Ba3CaNb2O9 (P-3m1): theory against experiment

Highest zone-center phonon (calculated without LO-TO splitting). Calculations give 818 cm⁻¹ with r²SCAN and 833 cm⁻¹ with r2SCANh. Experiment gives 820.5 cm⁻¹ (powder, 295 K, Raman).

Static dielectric constant. Calculations give 71 with r2SCANh and 80.2 with r²SCAN. Experiment gives 43 (powder, microwave dielectric measurement).